DFT results

Formula & Space group & System & Functional & Remark & Result & experiment \\
\hline
In₂O₃ (indium oxide) & No. 152 & biaxially strained by -0.5% in the (112̄0) plane & r2SCAN+rVV10 & doubtful & hole mass (harmonic mean over directions) 1.969 m_e & - \\
ordered Mg₀.₅Zn₀.₅O & No. 166 & ε_biax = -4.5% in the (0001) plane, all other strains zero & DFT-PBEsol & - & static permittivity 12 & - \\
ordered MoS₀.₂₅Se₀.₂₅Te₁.₅ & No. 156 & - & hybrid DFT (HSE06) & - & calculated band gap 0.3 eV & - \\
CoPt₃Cu₃ & No. 44 & biaxially strained by +2.25% in the (001) plane & DFT-PBE & - & net moment 0.3 μB/atom & - \\
TaZr₂CGe₂ & No. 156 & - & DFT-PBE & - & density of states within about 0.2 eV of the Fermi level 0.725 states/eV per atom & - \\
SnPb₂CGe₂ & No. 119 & - & r2SCAN+rVV10 & - & density of states within about 0.2 eV of the Fermi level 0.231 states/eV per atom & - \\
LaCuHf₂O₆ & No. 123 & - & DFT-PBE & - & mean electron mass 0.42 m_e & - \\
MgSnN₂ (magnesium tin nitride) & No. 156 & keeping the MgGeN₂ lattice & hybrid DFT (HSE06) & - & calculated band gap 1.4 eV & unstrained MgSnN2 (alloy, Fm-3m): band gap 2.3 eV \\
Mg₂YCSb & No. 123 & - & SCAN & - & volume 19 Å³/atom & - \\
Ta₄HfNbC₂N₄ & No. 156 & - & MACE-MPA-0 (machine-learned potential) & - & elastic constant C44 70.71 GPa & - \\
clausthalite (lead selenide) & - & uniaxial [110] strain of +3% & r2SCAN+rVV10 & - & energy relative to the unstrained cell 4.538 meV/atom; uniaxial stress, positive in tension 1.700 GPa & - \\
ordered SrHf₀.₅Ti₀.₅O₃ & No. 38 & biaxially strained by -1% in the (001) plane & SevenNet-0 (machine-learned potential) & - & energy relative to the unstrained cell 2.535 meV/atom; mean in-plane stress, positive in tension -3.054 GPa & - \\